DFT results

According to r2SCAN, TlGeTe₃ in P2₁/m (pressurized to 2 GPa) (remark: doubtful: the cells may differ in a second way, such as a distortion that only some of them made, so their differences needn't come from the stated change) has a volume per atom of 29.5 Å³ per atom.
At the MACE-MPA-0 (machine-learned potential) level, Sr2AuAl in R3m shows a volume per atom of 35.9 Å³ per atom.
At the PBEsol level, In₂PdBr₄Cl₂ in I4/mmm (ε_[001] = -1%, uniaxial) shows a volume per atom of 26.5 Å³ per atom.
At the optB88-vdW level, AuF₂ in Cmce shows a volume per atom of 15.5 Å³ per atom.
According to r2SCAN, CuMgRbTe₂ in I4̄m2 (ε_[110] = +3%, uniaxial) has a volume per atom of 30.4 Å³ per atom.
According to r2SCAN, Co₃NiSi₈ in Cmmm has a volume per atom of 12.6 Å³ per atom.
As measured, HgO (Pnma) has a volume of 16.07 Å³/atom (diffraction). At the r2SCAN+D3(BJ) level, orthorhombic HgO shows a volume per atom of 16.2 Å³ per atom.
According to rev-vdW-DF2, Zn₂Sn₃CdO₆ in Cmm2 has a volume per atom of 17.6 Å³ per atom.
According to PBE0, Zn₄Pb₃S₇ in Cm has a volume per atom of 25.3 Å³ per atom.
According to rev-vdW-DF2, SnTi₃Se₃Te₅ in P3m1 has a volume per atom of 26.5 Å³ per atom.
At the r2SCAN level, Ga₃N₂P in Cmc2₁ shows a volume per atom of 13.9 Å³ per atom.
At the r2SCAN level, Bi₂Ca₂Sr₂Se in I4/mmm shows a volume per atom of 36.0 Å³ per atom.